Computed values

| formula | symmetry | case | experimental value | functional | result |
|---|---|---|---|---|---|
| alpha-cristobalite SiO2 | P41212 | - | volume 14.11 Å³/atom (10 K, diffraction) | SevenNet-l3i5 (machine-learned potential) | average volume per atom 15.4 A^3/atom |
| CuAgCl2 | No. 115 | - | - | PBE0 | calculated bandgap 2.79 eV |
| NiAs-type RhBi | - | - | - | r2SCAN | density of electronic states g(E) within roughly 0.2 eV on either side of the Fermi level 0.580 states/eV per atom; mean Fermi velocity ⟨vF⟩ 6.671 10⁵ m/s |
| NaCl-type LaP | - | (001) in-plane biaxial strain of +1.5% | - | PET-OMAD-S (machine-learned potential) | min. optical phonon freq. at Γ (imag. as negative) 124.8 cm⁻¹ |
| RuSi | P63/mmc | - | - | PBEsol | average volume per atom 14.1 A^3/atom |
| Li2Si | No. 166 | - | - | LAK | density of electronic states g(E) within roughly 0.2 eV on either side of the Fermi level 0.171 states/eV per atom |
| InAlSb2 | No. 156 | - | - | GW (G0W0 from LDA) | calculated lowest direct bandgap 0.863 eV |
| Mg2TiGeO6 | R3 | - | - | PBE+U | hole eff. mass (directional harmonic avg.) 1.727 m₀ |